First-principles data

Formula; Symmetry; Case; Method; Remark; Result; observed
vacancy-ordered double perovskite Cs2ZrI6; -; -; HSE06; -; computed least direct gap 2.61 eV; -
LaNiSn; #62; -; r²SCAN; -; "shear modulus 32.2 GPa; Young's modulus 84 GPa"; -
Zn4FeScO7; P3m1; -; r2SCAN+U; -; magnetic moment 0.00 μB per atom; -
EuAuGe; #155; -; r²SCAN; -; bulk modulus 70 GPa; -
Hg3IBr5; #9; -; r2SCAN+rVV10; -; "density 6.38 g/cm³; energy above competing phases 8 meV/atom; cohesive energy 1.73 eV/atom"; -
CaMoO3; #62; -; r2SCAN+U; -; volume 12.0 Å³ per atom; volume = 11.84 Å³/atom (diffraction)
MgMnIr2; #225; -; r²SCAN; -; volume 14.1 Å³ per atom; -
beta-K2SO4-type Rb2CoCl4; -; -; r2SCAN+U+rVV10; -; "density 3.01 g/cm³; energy above competing phases 0 meV/atom"; -
Cs2Na(BF4)F2; #7; -; r²SCAN; -; "density 3.96 g/cm³; cohesive energy 4.49 eV/atom"; -
RbIr2Si2; I4/mmm; -; r²SCAN; -; magnetic moment 0.00 μB per atom; -
B1 RbBr; -; -; an optimally tuned hybrid (PBE-based); -; "tuned share of exact exchange at short range 53.3 %; spread of the Wannier function that it's tuned on 1.92 Å²"; -
Rb2K3LaCl8; R-3m; -; PET-MAD, harmonic, on a structure that the potential relaxed and DFT didn't; -; "lowest optical phonon at Γ (negative if imaginary) by a learned potential 40 cm⁻¹; highest phonon at Γ without the LO shift by a learned potential 240 cm⁻¹; lowest phonon among the waves that double the cell (negative if imaginary) by a learned potential 18 cm⁻¹; most imaginary phonon (negative, or 0 if there is none) by a learned potential 0 cm⁻¹; top of the phonon spectrum by a learned potential 243 cm⁻¹; mean phonon frequency by a learned potential 113 cm⁻¹"; -
KMn3O6; #63; -; PBE; -; "largest atomic moment 2.24 μB; magnetisation 0.68 T; size of the spin polarisation at Fermi level 100 %; lead of parallel spins over the best other order 0.0 meV per magnetic atom"; -
YIrB; #131; -; PBE; -; "density 9.21 g/cm³; energy above competing phases 322 meV/atom; cohesive energy 6.34 eV/atom; states at Fermi level 0.65 per eV per atom"; -
AgGaSiSe4; #7; -; r2SCAN+rVV10; -; volume 24.1 Å³ per atom; -
Cs2NiAs2; #139; -; r²SCAN; the magnetic order is undecided; magnetic moment 0.00 μB per atom; -
Bi25O24Cl27; #1; NM calculation; r2SCAN+rVV10; -; formation energy -1.47 eV per atom; -
PdPtI4; C2/c; -; HSE06; -; computed band gap 1.59 eV; -
YbMgGe; #189; -; r²SCAN; -; formation energy -0.67 eV per atom; -
Ba3Ag3Bi2Sb; #187; -; HSE06; -; computed band gap 0.00 eV; -
NaCuZrS3; #63; -; r²SCAN; -; "density 3.87 g/cm³; cohesive energy 4.67 eV/atom"; -
Ta3C2N; R-3m; -; PBE; -; formation energy -0.74 eV per atom; -
Co3Ni; #62; -; r²SCAN; -; "largest atomic moment 1.96 μB; magnetisation 1.69 T; size of the spin polarisation at Fermi level 73 %; lead of parallel spins over the best other order 121 meV per magnetic atom"; -
NaSrFeIrO6; #146; -; PBE0; -; computed band gap 2.35 eV; -
CeNiGa6; #123; -; r²SCAN; -; formation energy -0.49 eV per atom; -
Y2Ni2BiSb; #8; -; r²SCAN; -; formation energy -0.87 eV per atom; -
CmHBr2; #194; -; r2SCAN+rVV10; -; volume 23.1 Å³ per atom; -
Zn2NCl; #166; -; r²SCAN; -; magnetic moment 0.00 μB per atom; -
Rb2Cu2ClF5; #55; -; the learned potential PET-MAD, at its own relaxed structure and not DFT's; -; "volume in a learned potential, at its own relaxed structure 16.71 Å³ per atom; formation energy in a learned potential, at its own relaxed structures -2.088 eV per atom; energy above rivals in a learned potential, at its own relaxed structures 82 meV per atom"; -
Au(IO3)2; #14; -; r²SCAN; -; "largest atomic moment 0.44 μB; magnetisation 0.00 T; lead of parallel spins over the best other order -56 meV per magnetic atom"; -
Na3MnO4; Pmn21; -; r2SCAN+rVV10; the magnetic order is undecided; magnetic moment 0.25 μB per atom; -
LiB3CO3; #5; -; r²SCAN; -; computed least direct gap 3.65 eV; -